crystal  space group  case  experiment  method  remark  result
ordered In0.25Al0.75P0.75Sb0.25  Pmm2  in the GaAl3P3Sb lattice  -  evGW0@r²SCAN  -  calculated energy gap 1.56 eV
Si3C  R3m  2.5 GPa  -  HSE06  -  electronic DOS in a window of about ±0.2 eV centered on the Fermi energy 0.133 states/eV per atom
Ni2CuPb  I4/mmm  -  -  r2SCAN  -  softest optical mode frequency at q = 0 (negative if unstable) 114.6 cm⁻¹
HfMo2VC4  P4/mmm  -  -  TM  -  electronic DOS in a window of about ±0.2 eV centered on the Fermi energy 0.465 states/eV per atom
ordered In0.6Al0.4P0.6Sb0.4  R3m  -  -  PBEsol  -  second-order elastic constant C44 24.92 GPa; Poisson's ratio (Hill) 0.296; hardness (Vickers, empirical estimate) 4.231 GPa; isotropic aggregate VP 4.605 km s⁻¹; speed of sound (shear waves, polycrystal) 2.479 km s⁻¹; ΘD (elastic) 275.5 K
wurtzite InSb  P63mc  -  InSb (F-43m): volume = 33.85 Å³/atom (diffraction)  TPSS  -  cell volume per atom 35.9 Å3/atom
Ta2WZrSe8  P3m1  -  -  v2-sregTM  -  electronic DOS in a window of about ±0.4 eV centered on the Fermi energy 0.450 states/eV per atom
Mg3Cu3In  R-3m  in the Mg3Rh3In lattice  -  HSE06  doubtful  electronic DOS in a window of about ±0.2 eV centered on the Fermi energy 0.304 states/eV per atom
Ca2AuSb  Fm-3m  on the lattice of Ca2AuBi  -  B3LYP  -  calculated smallest direct gap 0.912 eV
BaAgO2  P4/mmm  -  -  r2SCAN  -  electronic DOS in a window of about ±0.2 eV centered on the Fermi energy 0.153 states/eV per atom; mean carrier speed at the Fermi energy 8.559 10⁵ m/s; unscreened plasma energy averaged over polarisation directions 4.261 eV; Drude ħω_p (ab-plane component) 5.211 eV; c-axis Drude plasma frequency 0.405 eV; ρ × λ (directional average) 23.98 10⁻¹⁶ Ω m²
ordered In2As0.5P0.5Bi  I-4  +1.5% (001) biaxial strain, out-of-plane dimension fixed  -  HSE06  -  calculated energy gap 0.00 eV
Tl2MgGeS4  I-42m  -  -  r²SCAN+SOC  -  formation energy per atom -0.76 eV atom⁻¹